First-principles data

- ordered Cs0.5K0.5F (P4/mmm): DFT (LDA) maximum phonon frequency at Γ (simulation cell) 228.9 cm^-1
- platinum(111) surface, 9.2 Å slab: DFT-PBE WF 5.67 eV; vs measured: work function 5.7 eV (fcc, (111) face)
- CoCu2Al (P4mm), Mn at the Cu position (next to 2 Al, 4 Co and 8 Cu), substituted fraction x = 1/16: DFT-PBEsol average DOS within approximately ±0.4 eV of the Fermi level 0.569 states/eV per atom, DOS spin polarization near EF -1.52 %, total spin magnetic moment of the cell 5.932 Bohr magnetons, maximum local spin moment 3.131 Bohr magnetons
- monoclinic HfO2 (P21/c), (001) surface, 5.2 Å film: DFT (LDA) electron affinity 3.32 eV; vs measured: HfO2 (phase not stated): electron affinity 2.7 eV
- Ru3Ga(0001) surface (P63/mmc), 10.8 Å slab: optB88-vdW average DOS within approximately ±0.2 eV of the Fermi level 1.323 states/eV per atom
- α-germanium nitride, neutral interstitial Li atom, supercell size: 28 atoms, chemical potential limit: Ge-rich: PET-MAD-S 1.6+D3(BJ) (machine-learned potential) energy of formation -1.72 eV
- CdIn2, (001) film, around 8 Å thick, {111} surface in the parent cubic setting: DFT-PBEsol WF 4.11 eV
- SnSiGe (Cm): GFN1-xTB (tight binding) ΔH_mix relative to SnSi2 (C2/m) and SnGe2 (C2/m) -68.02 meV/atom
- InGa2P3(10-10) surface (P63mc), 6.8 Å slab: HSE06@PBE electron affinity 3.57 eV
- orthorhombic SiSe2 (Ibam), neutral O interstitial, 36-atom cell: PBE+D3(BJ) largest displacement of a host atom 0.753 Å
- KAgSiO3 (C2/c): DFT-PBE directionally averaged hole effective mass (harmonic mean) 1.159 m₀
- Na6SbBi (P-6m2), (11-20) surface, 10.7 Å film: DFT (LDA) electron affinity 3.42 eV
- WMo6 (C2/m): PET-OMat-S (machine-learned potential) compression modulus 254 GPa
- Cd2AlCr3S8 (R-3m): WC CBM effective mass 0.30 m₀
- SiGeC4N8 (P-43m): DFT (LDA) (remark: doubtful: it includes the strain energy of another functional's geometry) ΔH_mix relative to SiC2N4 (Pn-3m) and GeC2N4 (Pn-3m) -0.244 meV/atom
- purple plague (AuAl2) (Fm-3m), Cu at the Au position, substituted fraction x = 1/16: r2SCAN+D3(BJ) substitution energy 0.87 eV
- Zr2V2GeSi (P4mm): DFT-PBEsol unit-cell parameter a 3.666 Å, unit-cell parameter c 7.223 Å
- rock-salt hafnium nitride(110) surface (Fm-3m), 4.8 Å slab: DFT-PBEsol WF 3.72 eV; vs measured: HfN (Fm-3m): work function 3.7 eV
- HfMoSi(010) surface (Pnma), 3.5 Å slab: DFT-PBE average DOS within approximately ±0.2 eV of the Fermi level 0.788 states/eV per atom
- Mg2Zn3Cd3O8 (Pm): WC calculated electronic band gap 0.60 eV
- SrPbHfTiO6 (Pmmm): r2SCAN+rVV10 volume per atom 12.9 Å³ per atom
- Zr2CSi(010) surface (Pmc21), 15.1 Å slab: DFT (r2SCAN) WF 3.87 eV
- Ga2AlAs2Sb (I-4m2): PET-OMat-S+D3(BJ) (machine-learned potential) elastic stiffness coefficient c44 45.74 GPa
- lithium antimonide(110) surface (Fm-3m), 4.6 Å slab: MACE-MPA-0 (machine-learned potential) surface energy per unit area 0.51 J/m²